{"formula": "AgTa2F12", "sg": "P-1", "xc": "r2SCAN+D4", "volume [Å³/atom]": 14.4, "lab value": "volume 14.84 Å³/atom (diffraction)"}
{"formula": "TlSr₂InV₂O₁₀", "sg": "P1̄, triclinic", "xc": "r2SCAN meta-GGA", "magnetic moment [μB/atom]": 0.00}